VTa2B2 in P4/mbm by r²SCAN => phonon-limited resistivity at 300 K 9.6 μΩ cm
Si4C3Ge in P-43m, biaxial ε_∥ = +3%, (001) plane by PBEsol (remark: doubtful) => phonon-limited resistivity at 300 K 46.5 μΩ cm
RuO2 in P42/mnm, ε_[100] = +1%, uniaxial by r²SCAN => phonon-limited resistivity at 300 K 32.4 μΩ cm; vs observed: unstrained RuO2 (P42/mnm): resistivity = 35 μΩ cm
NiAlSn in F-43m by r²SCAN => phonon-limited resistivity at 300 K 5.9 μΩ cm
HfZrZn2 in P4mm by r²SCAN => phonon-limited resistivity at 300 K 42.4 μΩ cm
LaPtNi in Imma by r²SCAN => phonon-limited resistivity at 300 K 30.0 μΩ cm
Zr2CSn in R-3m by r²SCAN => phonon-limited resistivity at 300 K 25.9 μΩ cm
Hf4AuGa in I422 by PBEsol (remark: doubtful) => phonon-limited resistivity at 300 K 101.4 μΩ cm
W2GeSi3 in Amm2 by PBEsol => phonon-limited resistivity at 300 K 14.7 μΩ cm
TiV2C2 in Immm by r²SCAN => phonon-limited resistivity at 300 K 17.0 μΩ cm
ZrCuIn in P63/mmc by r²SCAN (remark: doubtful) => phonon-limited resistivity at 300 K 34.5 μΩ cm
BaNi3Cu2 in P6/mmm by PBEsol => phonon-limited resistivity at 300 K 22.5 μΩ cm
MgZr3N4 in I4/mmm by PBEsol => phonon-limited resistivity at 300 K 17.7 μΩ cm
SrCaAg2 in Fm-3m by r²SCAN => phonon-limited resistivity at 300 K 15.3 μΩ cm
Au2AgIn in I4/mmm by PBEsol => phonon-limited resistivity at 300 K 7.8 μΩ cm
Ta5Mo3 in Im-3m by r²SCAN => phonon-limited resistivity at 300 K 12.7 μΩ cm
Pd2B in C2/m, using the Ni2B cell parameters by PBEsol => phonon-limited resistivity at 300 K 4.4 μΩ cm
Ru2Ni in I4/mmm by r²SCAN => phonon-limited resistivity at 300 K 12.2 μΩ cm
NbNi2 in Cmcm by PBEsol => phonon-limited resistivity at 300 K 24.3 μΩ cm
HfZrCSe in P-6m2, using the HfZrCS cell parameters by PBEsol => phonon-limited resistivity at 300 K 11.4 μΩ cm
AlTi in Cmme by r²SCAN => phonon-limited resistivity at 300 K 48.5 μΩ cm; vs observed: AlTi (P4/mmm): resistivity = 31 μΩ cm (295 K)
Nb2W2VC5 in P3m1 by PBEsol => phonon-limited resistivity at 300 K 53.3 μΩ cm
NiAs-type TiAs in P63/mmc, pressurized to 6 GPa by PBEsol => phonon-limited resistivity at 300 K 35.9 μΩ cm
BaAuIn2Ge in I4mm by PBEsol => phonon-limited resistivity at 300 K 23.6 μΩ cm